Task: estimate the MEAM (force field) result for monoclinic Fe2Mn (C2/m, No. 12) (remark: doubtful).
Answer: volume 12 Å³/atom

Experimentally, O4SiZr (I41/amd) has a volume of 10.94 Å³/atom (diffraction).
Task: estimate the PBEsol result for trigonal O4SiZr (P321, No. 150).
Answer: volume 20 Å³/atom

Q: What does PBEsol give for trigonal CSi7 (P3m1, No. 156) (6 GPa)?
A: The volume is 17 Å³/atom.

Measurements on unstrained O2Si (P6222) find a volume of 13.23 Å³/atom (diffraction).
Q: What does Tersoff (force field) give for hexagonal O2Si (P6_222, No. 180) (-1% biaxial strain parallel to (0001))?
A: The volume is 14 Å³/atom.